Within DFT-r2SCAN, the 121Sb Mössbauer spectrum of Y12Co5Sb in Immm is found to have an isomer shift against InSb (Sb) of 1.56 mm/s, a quadrupole coupling (Sb) of -1.38 mm/s, a field gradient Vzz (Sb) of 3.15 ×10²¹ V/m² and a field gradient's asymmetry (Sb) of 0.40.

K3CmO3 in Imma, No. 74 was studied in DFT-r2SCAN, where its electrons per atom (filled shells, K 3p) equals 5.9, its band centre from the valence band top (filled shells, K 3p) equals -14.04 eV, its electrons per atom (filled shells, Cm 6d) equals 1.4, its band centre from the valence band top (filled shells, Cm 6d) equals -2.39 eV, its electrons per atom (filled shells, Cm 5f) equals 7.1 and its band centre from the valence band top (filled shells, Cm 5f) equals -1.12 eV.

Within DFT-r2SCAN, Au7Cu5Sn in Imm2, No. 44 is found to have an interband ε2 (0.5 eV) of 169, an interband ε2 (0.75 eV) of 82, an interband ε2 (1 eV) of 44, an interband ε2 (1.25 eV) of 28, an interband ε2 (1.5 eV) of 18 and an interband ε2 (2 eV) of 13.

Ga3Ni2RuSc3 in P-62m, No. 189 was studied in DFT-r2SCAN, where its electrons per atom (filled shells, Sc 3d) equals 1.9, its band centre from the Fermi level (filled shells, Sc 3d) equals -2.06 eV, its electrons per atom (filled shells, Ni 3d) equals 8.9, its band centre from the Fermi level (filled shells, Ni 3d) equals -1.93 eV, its electrons per atom (filled shells, Ru 4d) equals 7.5 and its band centre from the Fermi level (filled shells, Ru 4d) equals -2.19 eV.

Within DFT-r2SCAN, In4Mg2Ti in I4/mmm, No. 139 (remark: metallic, and in good metals electrons carry most of the heat) is found to have a bulk over shear modulus of 1.72, a longitudinal sound speed of 4.34 km/s, a transverse sound speed of 2.48 km/s, a mean sound speed of 2.76 km/s, a Debye temperature of 290 K and a minimum lattice thermal conductivity of 0.65 W/(m K).

Ge6La2Rh in P-3m1, No. 164 was studied in DFT-r2SCAN, where its field gradient Vzz (Ge) equals -7.80 ×10²¹ V/m², its field gradient's asymmetry (Ge) equals 0.73, its quadrupole coupling size (Ge) equals 37.0 MHz and its highest NQR line (Ge) equals 5.89 MHz.

Within DFT-r2SCAN, gamma-copper(I) bromide in F-43m, No. 216 is found to have a gap slope with pressure of 38.5 meV/GPa, a theoretical gap slope with log volume of -1.91 eV, a theoretical least direct gap slope with log volume of -1.91 eV and a hydrostatic bulk modulus of 49.7 GPa. In experiments on it, the bulk modulus is 36.6 GPa (powder, high-pressure neutron diffraction).

Within r2SCAN+U shifted to the HSE06 gap, titanium(III) sulfate in P-1, No. 2 is found to have a refractive index at 589 nm (at 37° from a) of 1.68, a refractive index at 589 nm (at 47° from c) of 1.70 and a refractive index at 589 nm (at 17° from b) of 1.71.